First-principles data

When Li3Sb (Fm-3m) is measured, the volume is 17.75 Å³/atom (diffraction). Within LDA, lithium antimonide [P4/mmm, tetragonal] is found to have a mean atomic volume of 17.4 Å3/atom.

zinc silicon arsenide [P4/mmm, tetragonal] was studied in MACE-MPA-0 (machine-learned potential) (remark: doubtful: it relaxed to a cell whose proportions differ from the given one's by over 8%), where its mean atomic volume equals 17.8 Å3/atom.

Within PBEsol, Ba2 O6 Sn1 Ti1 [P4/mmm, tetragonal] is found to have a mean atomic volume of 13.3 Å3/atom.

Experimentally, unstrained Si (Ia-3) has a volume of 18.26 Å³/atom (diffraction). Within PET-MAD-S 1.6 (machine-learned potential), silicon [Ia-3, cubic] (biaxial ε∥ = +1.5%, (001) plane) is found to have a mean atomic volume of 18.8 Å3/atom.

Within PET-OMat-S (machine-learned potential), C2 Si1 Ta1 [P3m1, trigonal] (biaxial ε∥ = +2%, (0001) plane) is found to have a mean atomic volume of 12.7 Å3/atom.

In experiments on unstrained TiO2 (P42/mnm), the volume is 10.40 Å³/atom (diffraction). rutile TiO2 [P42/mnm] (-1% biaxial strain in the (001) plane) was studied in GFN1-xTB (tight binding), where its mean atomic volume equals 9.1 Å3/atom.

Within PBE+D3(BJ), F2 Na4 S2 Sr1 [P4/mmm, tetragonal] is found to have a mean atomic volume of 25.5 Å3/atom.

Within r²SCAN, Hf3Zr2O10 [I4/mmm] (+1.5% biaxial strain in the (001) plane) is found to have a mean atomic volume of 11.0 Å3/atom.

Ge1 O8 Si2 Sn1 [Cmm2, orthorhombic] was studied in PBE, where its mean atomic volume equals 9.6 Å3/atom.

Within PBE+D3(BJ), Re1 S2 Te2 V1 [P-6m2, hexagonal] (biaxial ε∥ = +2%, (0001) plane) is found to have a mean atomic volume of 19.3 Å3/atom.

Within PBE+D3(BJ), Cl1 I1 Sb2 Te2 [P3m1, trigonal] is found to have a mean atomic volume of 32.8 Å3/atom.

When unstrained MnS (Fm-3m) is measured, the volume is 17.82 Å³/atom (diffraction). Within MACE-MPA-0 (machine-learned potential), α-manganese(II) sulfide [Fm-3m, cubic] (biaxial ε∥ = -1.2%, (001) plane) (remark: not the ground state) is found to have a mean atomic volume of 16.5 Å3/atom.

Within PBEsol, As4 Au4 Co4 La1 Y1 [Pm, monoclinic] (uniaxial strain ∥ [100]: -1%) is found to have a mean atomic volume of 16.7 Å3/atom.

N2 Pb1 Ti1 [P-6m2, hexagonal] was studied in PBEsol, where its mean atomic volume equals 15.1 Å3/atom.

Ba1 Pb3 [Pm-3m, cubic] was studied in SevenNet-0 (machine-learned potential), where its mean atomic volume equals 34.0 Å3/atom.

MgCdZnTe3 [P3m1] was studied in PBEsol, where its mean atomic volume equals 31.8 Å3/atom.